First-principles data

In the lab, Ag2CO3 (P21/m) at ambient pressure shows a volume of 12.57 Å³/atom (diffraction). MACE-MPA-0 (machine-learned potential) gives monoclinic Ag₂CO₃ (pressurized to 5 GPa) a mean atomic volume of 12.5 Å3/atom.
DFT (PBEsol) gives trigonal Ag₂GeSTe₂ (P3m1, #156) an E_f of -0.05 eV/atom.